DFT results

Sc3Au4 in I4/mmm, on the lattice of Sc3Cu4
functional: HSE03
density of electronic states g(E) within roughly 0.2 eV on either side of the Fermi level: 0.691 states/eV per atom

monoclinic TlInTe in C2/m, no. 12, fixed TlInSe cell
functional: GGA-PBEsol
density of electronic states g(E) within roughly 0.2 eV on either side of the Fermi level: 0.332 states/eV per atom

GdRu2Si2 in I4/mmm
functional: GGA-PBEsol
density of electronic states g(E) within roughly 0.2 eV on either side of the Fermi level: 0.541 states/eV per atom
spin polarization near the Fermi level: -10.84 %
maximum local spin moment: 6.813 μB
lab value: ordered moment 6.98 μB (tetragonal ThCr2Si2-type, for Gd, 5 K, neutron powder diffraction)

cubic HfFe4Ag in F-43m, no. 216
functional: optB88-vdW
density of electronic states g(E) within roughly 0.2 eV on either side of the Fermi level: 1.065 states/eV per atom
spin polarization near the Fermi level: -46.72 %
maximum local spin moment: 2.065 μB